DFT results

Compound & Symmetry & Method & Result & lab value \\
\hline
ordered Mg0.4Cd0.6Te & #160 & HSE & calculated E_gap 1.98 eV & Mg0.4Cd0.6Te (alloy, F-43m): band gap = 2.35 eV (film, 5 K) \\
Fe2AgIO6 & #146 & HSE & magnetization M 0.00 Bohr magnetons per atom & - \\
NiPt3Ti4Ge4 & #160 & PET-OMat-S (machine-learned potential) & elastic tensor component C44 56.69 GPa; Voigt-Reuss-Hill Poisson ratio ν_VRH 0.317; polycrystalline longitudinal sound velocity 5.057 km/s; transverse sound velocity vt of the polycrystalline aggregate 2.618 km/s; Debye temperature from elastic wave velocities 337.6 K & - \\
ScYLa2O6 & #187 & MACE-MPA-0+D3(BJ) (machine-learned potential) & volume per atom 19.7 Å^3/atom & - \\